Computed values

Q: What does DFT-r2SCAN give for neutral interstitial oxygen (O<sub>i</sub>) in trigonal Ga<sub>6</sub>P<sub>5</sub>As (space group P3m1, #156) (36 atoms/cell)?
A: The maximum displacement of a host atom from its unrelaxed position is 0.556 Å.

Task: estimate the DFT-PBE result for a neutral vacant carbon site (VC) (site 3 of 3) in rhombohedral hafnium carbide Hf<sub>8</sub>C<sub>5</sub> (space group R-3m, #166) (26-atom simulation cell, C-rich chemical potentials).
Answer: formation energy E<sub>f</sub> 2.19 eV

Q: What does r2SCAN+rVV10 give for a sheet of TaNbWS6 (space group Cm) (1 layer) (remark: doubtful: it includes the strain energy of another functional's geometry)?
A: The heat of formation is -1.12 eV atom⁻¹.

Task: estimate the DFT-r2SCAN result for a neutral vacant silver site (VAg) in orthorhombic intermetallic CaAg (space group Cmcm, #63) (24-atom simulation cell, Ca-rich chemical potentials).
Answer: formation energy E<sub>f</sub> 0.18 eV

In the lab, SiO2 (P3121) shows a volume of 12.62 Å³/atom (diffraction).
Q: What does SevenNet-0 (machine-learned potential) give for orthorhombic SiO<sub>2</sub> (space group Pna2<sub>1</sub>, #33)?
A: The volume per atom is 15.6 A^3/atom.

Task: estimate the DFT-PBEsol result for a neutral vacant silicon site (VSi) in hexagonal Ge<sub>3</sub>Si<sub>3</sub>N<sub>8</sub> (space group P-6, #174) (28 atoms/cell) (remark: doubtful: the moment doesn't fit the electron count, so bands are partly filled on this k-mesh).
Answer: net spin magnetic moment per cell 3.428 Bohr magnetons and largest atomic spin magnetic moment 0.631 Bohr magnetons

Q: What does PET-OMat-S (machine-learned potential) give for a (10-10) slab of hexagonal nickel germanide Ni<sub>2</sub>Ge (space group P6<sub>3</sub>/mmc, #194) (film 10.3 angstroms in thickness)?
A: The specific surface energy is 1.60 J m-2.

Task: estimate the PBE+D3(BJ) result for a neutral vacant selenium site (VSe) in trigonal hafnium selenide HfSe<sub>2</sub> (space group P-3m1, #164) (-1.5% biaxial (0001) strain, 27-atom supercell, Hf-rich conditions).
Answer: formation energy E<sub>f</sub> 1.44 eV

Task: estimate the DFT-PBEsol result for a neutral Sc vacancy in YScInN3 (space group Imm2) (30-atom cell) (remark: doubtful: the moment doesn't fit the electron count, so bands are partly filled on this k-mesh).
Answer: net spin magnetic moment per cell 1.399 Bohr magnetons and largest atomic spin magnetic moment 0.148 Bohr magnetons

In the lab, Y2O3 (cubic, Ia-3) shows a mean surface energy of 1.66 J/m² (surface enthalpy).
Q: What does WC give for a (0001) slab of hexagonal Y<sub>2</sub>O<sub>3</sub> (space group P-3m1, #164) (film 5.8 angstroms in thickness) (remark: doubtful: it includes the strain energy of another functional's geometry)?
A: The specific surface energy is 0.85 J m-2.

Task: estimate the optB86b-vdW result for a sheet of indium gallium aluminum telluride InGa<sub>2</sub>Al<sub>3</sub>Te<sub>6</sub> (remark: doubtful: it includes the strain energy of another functional's geometry).
Answer: E<sub>mix</sub> (reference: GaAlTe<sub>2</sub> and InAlTe<sub>2</sub> sheets of the same type) 0.123 meV atom⁻¹

Task: estimate the DFT-PBE result for the (001) surface of NiO (space group Fm-3m) (6.3 Å film) (remark: not the ground state; doubtful).
Answer: net spin moment 0.78 μB per atom

Q: What does DFT-PBEsol give for monoclinic Sb<sub>4</sub>S<sub>3</sub>Te<sub>3</sub> (space group Cm, #8) (remark: without LO-TO splitting)?
A: The ω<sub>max</sub>(Γ) is 247 cm⁻¹.

Experiment gives GeTe (Fm-3m) a volume of 26.81 Å³/atom (diffraction).
Task: estimate the DFT-PBEsol result for cubic GeTe.
Answer: volume per atom 25.7 A^3/atom

Task: estimate the GW (G0W0@PBE) result for monoclinic lithium aluminum sulfide LiAlS<sub>2</sub> (space group C2, #5).
Answer: calculated band gap 4.07 eV

Task: estimate the PET-OMAD-S+D3(BJ) (machine-learned potential) result for a sheet of trigonal HfSSe (space group P3m1, #156) (4-layer-thick film).
Answer: cleavage energy 0.70 J m-2

Q: What does DFT-PBEsol give for the (100) surface of NiCu (space group C2/m) (8.1 Å film)?
A: The work function φ is 5.16 eV.

Task: estimate the DFT-PBEsol result for a (10-10) slab of trigonal intermetallic IrCo<sub>3</sub>Ru<sub>2</sub> (space group P-3m1, #164) (film 9.1 angstroms in thickness).
Answer: average nearest-neighbour interatomic distance 2.458 Å, film thickness t from the outermost nuclear positions 8.193 Å and shortest nearest-neighbor distance 2.375 Å

Q: What does DFT-PBE give for the (11-20) surface of InGa4Sb5 (space group R3m) (6.7 Å film)?
A: The electron affinity is 4.42 eV.

Q: What does DFT-HSE06 give for a (11-20) slab of rhombohedral Sn<sub>2</sub>SbCl (space group R-3m, #166) (film 4.5 angstroms in thickness)?
A: The ionization energy is 4.69 eV.

Task: estimate the DFT-PBE result for a (110) slab of zinc blende AlP (film 7.7 angstroms in thickness).
Answer: ionization energy 5.82 eV

Q: What does DFT-PBEsol give for a (0001) slab of hexagonal NbSi<sub>2</sub> (film 4.4 angstroms in thickness)?
A: The specific surface energy is 2.36 J m-2.

Task: estimate the DFT-PBEsol result for tetragonal lanthanum copper germanide LaCu<sub>2</sub>Ge<sub>2</sub> (space group I4/mmm, #139).
Answer: electronic DOS in a window of about ±0.2 eV centered on the Fermi energy 0.287 states/eV per atom

Task: estimate the DFT-PBE result for a (101) slab of tetragonal iron oxide FeO (space group P4<sub>2</sub>/mmc, #131) (film 9.9 angstroms in thickness) (remark: not the ground state).
Answer: specific surface energy 0.33 J m-2